DFT results

PBEsol run on AlTaCN in P3m1 finished: density of states within about 0.2 eV of the Fermi level = 0.486 states/eV per atom, mean Fermi velocity = 2.585 10⁵ m/s, shear modulus (Hill average) = 79.89 GPa, Young's modulus (Hill average) = 211.5 GPa, elastic constant C11 = 337.1 GPa, elastic constant C12 = 127.0 GPa
HSE06 run on Al2PAs in P3m1 finished: calculated smallest direct gap = 2.716 eV
PBEsol run on wurtzite ZnO in P63mc, +0.5% biaxial strain in the (0001) plane finished: shear modulus (Hill average) = 39.86 GPa, Young's modulus (Hill average) = 109.5 GPa, elastic constant C11 = 201.8 GPa, elastic constant C12 = 124.1 GPa, elastic constant C13 = 109.1 GPa; vs experiment: unstrained ZnO (P63mc): shear modulus 46 GPa (polycrystal, 298 K), C13 104.6 GPa (single crystal); unstrained ZnO (wurtzite, P63mc): Young's modulus 124 GPa, C11 209.6 GPa; unstrained ZnO (zincite, P63mc): C12 121.1 GPa (single crystal, 298 K)
PET-OMAD-S (machine-learned potential) run on pyrite CuS2 finished: longitudinal speed of sound in a polycrystal = 5.376 km/s, transverse speed of sound in a polycrystal = 2.558 km/s, elastic Debye temperature = 343.8 K; vs experiment: Debye temperature 388 K (calorimetric, low-temperature specific heat)
PBE run on BPSe4 in I-4 finished: mean electron mass = 1.02 m_e
PBE run on body-centered cubic V, biaxial ε_∥ = -1%, (001) plane finished: resistivity times mean free path, ρλ (in the basal plane) = 3.448 10⁻¹⁶ Ω m², resistivity times mean free path, ρλ (along c) = 3.507 10⁻¹⁶ Ω m², energy relative to the unstrained cell = 1.808 meV/atom, mean in-plane stress, positive in tension = -2.380 GPa
PBEsol run on BeCdSSe in P3m1, -3.6% biaxial strain in the (0001) plane finished: strain normal to the (0001) plane = 1.906 %
PBE run on LaNiBN in P4/nmm finished: density of states within about 0.2 eV of the Fermi level = 0.452 states/eV per atom
r2SCAN run on TaHfC2 in P-3m1 (remark: without LO-TO splitting) finished: top optical phonon = 655 cm-1
HSEsol run on B3 TiC finished: calculated smallest direct gap = 1.061 eV
PBEsol run on CsCl-type LiAg finished: bulk modulus = 50 GPa
PBEsol on HSE06 bands with spin–orbit coupling run on InAlN2 in R3m finished: hole mobility at 300 K (in the basal plane) = 67.16 cm²/(V s), hole mobility at 300 K (along c) = 13.45 cm²/(V s), hole mobility at 300 K (in the strained plane, on average) = 67.16 cm²/(V s), hole mobility at 300 K (normal to the strained plane) = 13.45 cm²/(V s)
PBEsol run on GaAl3As4 in I-42m finished: density = 4.085 g/cm³, mean distance to the nearest neighbour = 2.458 Å, lattice constant a = 5.678 Å, lattice constant c = 11.36 Å, mean distance from the As site to its 4 nearest neighbours = 2.459 Å
PET-OMAD-S (machine-learned potential) run on WSiC2 in P3m1 finished: elastic constant C44 = 41.62 GPa, Poisson's ratio (Hill average) = 0.358, longitudinal speed of sound in a polycrystal = 6.144 km/s, transverse speed of sound in a polycrystal = 2.890 km/s, elastic Debye temperature = 428.8 K
vdW-DF-cx run on Ti2CGe MAX phase in P63/mmc, at 6 GPa (remark: doubtful) finished: density of states within about 0.2 eV of the Fermi level = 0.373 states/eV per atom
PBE run on Ag in Fm-3m finished: volume = 17.8 Å³/atom; vs experiment: volume 17.05 Å³/atom (293 K, diffraction)